First-principles data

- AuPb$_{2}$Pt (P$\bar{3}$m1): PET-OMAD-S (machine-learned potential) volume per atom 23.4 A^3/atom
- γ-titanium aluminide, +2.25% strain along [110], no Poisson relaxation: MACE-MPA-0 (machine-learned potential) lowest zone-center optical phonon frequency (negative if imaginary) 214.1 cm⁻¹
- Au$_{2}$CoNi$_{3}$Sn$_{8}$ (Pm): PET-OMat-S (machine-learned potential) lowest zone-center optical phonon frequency (negative if imaginary) 50.28 cm⁻¹
- LuBiO4 (P21/c): r2SCAN+D3(BJ) volume per atom 12.9 A^3/atom
- CoPd$_{2}$Ti (P4/mmm): PBEsol crystal density 9.908 g/cm^3, mean NN distance 2.659 Å, unit-cell edge length a 3.761 Å, c-axis length 3.788 Å, average distance from the Ti site to its 12 nearest neighbors 2.666 Å
- Ba$_{2}$AlNbO$_{6}$ (barium aluminum niobate) (Fm$\bar{3}$m): SevenNet-0+D3(BJ) (machine-learned potential) lowest zone-center optical phonon frequency (negative if imaginary) 127.5 cm⁻¹
- Cs2TcF6 (P-3m1), +0.75% shear strain between [1-100] and [0001]: r2SCAN E(ε) − E(0) 0.060 meV atom⁻¹, τ 0.108 GPa
- AlN$_{3}$Ti$_{4}$ MAX phase, shear strain of +1.8% between the [1$\bar{1}$00] and [11$\bar{2}$0] directions: r2SCAN mean NN distance 2.171 Å, d$_{min}$(Al–first shell) 2.823 Å, distance from aluminum to the furthest atom in its first coordination sphere 3.004 Å
- C$_{6}$H$_{12}$S$_{2}$ (P$\bar{1}$): HSE06+D3 (remark: doubtful) orientationally averaged effective hole mass (harmonic average) 5.457 m0
- Mg2AlO4 (I4/mmm): r2SCAN volume per atom 9.8 A^3/atom
- As$_{2}$Ba$_{3}$Sb (P$\bar{6}$2m): SCAN (remark: doubtful: it includes the strain energy of another functional's geometry) formation energy -1.21 eV/atom
- WV3O8 (Cmmm), +2% biaxial strain in the (001) plane: r2SCAN unit-cell edge length a 6.604 Å, unit-cell parameter b 6.698 Å, c-axis length 5.762 Å, crystal density 6.055 g/cm^3, mean NN distance 1.935 Å, d$_{min}$(W–first shell) 1.933 Å
- CaIrP (Pmc2$_{1}$): EV93 DOS near E$_{F}$ (about ±0.4 eV) 0.558 states/eV per atom
- HfO$_{8}$Sn$_{3}$ (P422): DD-PBE0+SOC absorption edge at α = 10 μm⁻¹ 4.848 eV, reflectance at 589 nm 12.02 %, 589 nm refractive index 2.062, extinction coefficient k at 589 nm 0.000, 193 nm refractive index 2.445, extinction coefficient k at 193 nm 0.483
- anti-La2O3-type magnesium nitride: HSE06 absorption edge at α = 10 μm⁻¹ 3.943 eV, reflectance at 589 nm 14.54 %, 589 nm refractive index 2.233, extinction coefficient k at 589 nm 0.000, 193 nm refractive index 2.277, extinction coefficient k at 193 nm 1.094 [lab value: Mg3N2 (Ia-3): refractive index = 2.3 (film, at 886 nm, spectroscopic ellipsometry)]
- Al$_{2}$Fe$_{3}$Ti (P4/mmm): PBEsol elastic stiffness constant C$_{13}$ 132.4 GPa, elastic stiffness constant C$_{33}$ 314.4 GPa, elastic stiffness constant C$_{44}$ 111.7 GPa, maximum site-projected spin moment 0.935 Bohr magnetons, magneto-crystalline anisotropy energy per atom (positive values indicate an easy axis) 0.010 meV atom⁻¹, MAE density (easy axis if positive) 0.138 MJ/m³
- Ca$_{2}$N (dicalcium nitride) (R$\bar{3}$m): rev-vdW-DF2 DOS near E$_{F}$ (about ±0.2 eV) 0.306 states/eV per atom, mean Fermi velocity ⟨v$_{F}$⟩ 4.559 10⁵ m/s
- Ag4Mg5Tl (P4/mmm), +4.5% biaxial strain in the (001) plane: PBEsol (remark: doubtful) extinction coefficient k at 589 nm 4.730
- Ca$_{2}$In$_{4}$LaSi$_{4}$Y (C2/m): SOGGA11 DOS near E$_{F}$ (about ±0.4 eV) 0.371 states/eV per atom
- MoCr4Al (F-43m): HSEsol computed band gap E$_{g}$ 0.00 eV
- VSe2 (P-3m1), no spin: r2SCAN+D3(BJ) volume per atom 19.7 A^3/atom
- C$_{12}$H$_{4}$I$_{4}$O$_{2}$S$_{4}$ (P$\bar{1}$), under 4.5 GPa pressure: PET-MAD-S 1.6+D3(BJ) (machine-learned potential) lowest zone-center optical phonon frequency (negative if imaginary) 54.25 cm⁻¹
- HfNbPt$_{2}$Se$_{8}$ (C2/m), in the NbHfPt$_{2}$S$_{8}$ lattice: HSEsol DOS near E$_{F}$ (about ±0.4 eV) 0.211 states/eV per atom
- AlIn$_{2}$Sb$_{3}$ (I4/mmm), under uniaxial strain of +3% in the [110] direction: r2SCAN volume per atom 27.1 A^3/atom